Calculated properties

cubic Cu3P4Zn3 (#215)
functional: PBEsol
lattice constant a: 5.449 Å
density: 5.241 g/cm³
mean distance to the nearest neighbour: 2.342 Å

orthorhombic BiTaTe4 (#31), (001) in-plane biaxial strain of +0.8%
functional: CHGNet 0.3.0+D3(BJ) (machine-learned potential)
energy relative to the unstrained cell: 0.284 meV/atom
mean in-plane stress, positive in tension: 0.166 GPa

orthorhombic HfPb2S6Ti (#25)
functional: PBE
density: 5.330 g/cm³
mean distance to the nearest neighbour: 2.453 Å
lattice constant a: 4.781 Å
lattice constant b: 9.497 Å
lattice constant c: 5.717 Å
mean distance from the S site to its first shell of neighbours: 2.442 Å

rhombohedral Ge2O6SnTi (#160)
functional: r²SCAN
remark: doubtful: it includes the strain energy of another functional's geometry
formation energy: -1.94 eV/atom

CaSrZr2O6 (P4/mmm), at 5 GPa
functional: rigid-ion Morse (force field)
volume: 13.8 Å³/atom

CuAu-ordered AlGaN2 (#115), (001) in-plane biaxial strain of -2%
functional: GW (G₀W₀@PBE)
calculated smallest direct gap: 4.211 eV

monoclinic CdO8W2Zn (#3), +1.6% strain applied along the [100] axis
functional: HSE06@PBE
calculated smallest direct gap: 4.814 eV

WMoS2Se2 (Cm), +1.6% uniaxial strain along [010], other dimensions held
functional: PBE+D3(BJ)
mean distance to the nearest neighbour: 2.448 Å
shortest distance from S to its first shell of neighbours: 2.403 Å
longest distance from S to its first shell of neighbours: 2.421 Å

hexagonal Co6MoNb (#187), -1.2% strain applied along the [11-20] axis
functional: PBE
lattice constant a: 5.132 Å
lattice constant c: 4.124 Å
density: 9.655 g/cm³
mean distance to the nearest neighbour: 2.471 Å
shortest distance from Nb to its first shell of neighbours: 2.536 Å
longest distance from Nb to its first shell of neighbours: 2.583 Å

NiSi2 (Fm-3m)
functional: LDA
volume: 12.8 Å³/atom
expt.: volume = 13.17 Å³/atom (diffraction)

IrCuAl2 (P63mc), +2.4% uniaxial strain along [1-100]
functional: PBEsol
lattice constant a: 4.219 Å
lattice constant c: 7.695 Å
density: 8.814 g/cm³
mean distance to the nearest neighbour: 2.494 Å
shortest distance from Cu to its first shell of neighbours: 2.552 Å
longest distance from Cu to its first shell of neighbours: 2.775 Å

trigonal CuMgTe2 (#156)
functional: PET-OMat-S (machine-learned potential)
formation energy: -0.38 eV/atom

hexagonal S2Se2TaW (#187)
functional: LDA
density of states within about 0.2 eV of the Fermi level: 0.465 states/eV per atom

trigonal In4SSe3 (#156), (0001) in-plane biaxial strain of +2.4%
functional: PBE0@PBE
remark: doubtful: the gap is so narrow that the bands may be crossed or inverted
calculated smallest direct gap: 0.109 eV

monoclinic PtS2Se2Sn (#10)
functional: B3LYP
calculated smallest direct gap: 1.545 eV

Ge2InS5Sb, atomically thin sheet, +3.6% equibiaxial in-plane strain
functional: r²SCAN
electron effective mass: 0.31 m_e